DFT results

Formula & Space group & System & observed & Method & Calculated band gap E$_{g}$ [eV] \\
\hline
Ga4SnO8 & C2/m & - & - & HSE06 & 4.1 \\
NaSi$_{2}$As$_{3}$ & P4$_{2}$/nmc & - & - & r2SCAN & 0.9 \\
Sn$_{6}$Mg$_{2}$Na$_{4}$B$_{9}$N$_{9}$Se$_{10}$S$_{6}$ & P$\bar{6}$m2 & - & - & HSE06 & 1.4 \\
Zr$_{9}$Li$_{17}$N$_{17}$ & Cm & - & - & HSE06 & 1.5 \\
NbRb$_{3}$TeS$_{3}$ & P1 & - & - & DD-RSH-CAM with spin-orbit coupling & 3.4 \\
Sn$_{2}$PdCdO$_{6}$ & Cmmm & - & - & DD-r2SCANH with spin-orbit coupling & 1.9 \\
SrSb$_{3}$S$_{3}$Br$_{5}$ & P1 & - & - & HSE06 & 2.5 \\
GaInNa$_{2}$Te$_{4}$ & I$\bar{4}$ & - & - & HSE06+D3 & 2.3 \\
InMg$_{3}$LiO$_{5}$ & Cm & - & - & r2SCAN+rVV10 & 4.0 \\
AgLu$_{2}$LiTe$_{4}$ & P$\bar{4}$ & - & - & HSE06 & 1.3 \\
Ti$_{2}$Sc$_{2}$LiN$_{5}$ & P4$_{1}$ & - & - & r2SCAN & 1.1 \\
half-Heusler IrTiSb & - & - & optical gap = 2.4 eV (diffuse reflectance) & HSE06 & 1.7 \\
In$_{7}$Sc$_{2}$K$_{7}$O$_{16}$ & R3m & - & - & HSE06 & 2.8 \\
TiZnNa$_{2}$Se$_{4}$ & I$\bar{4}$2m & - & - & r2SCAN+rVV10 & 1.8 \\
NbSc$_{2}$KS$_{4}$ & P2/c & - & - & r2SCAN & 0.0 \\
GeSi7 & I-42m & start: r²SCAN & - & GW (G0W0 from r2SCAN) & 1.2 \\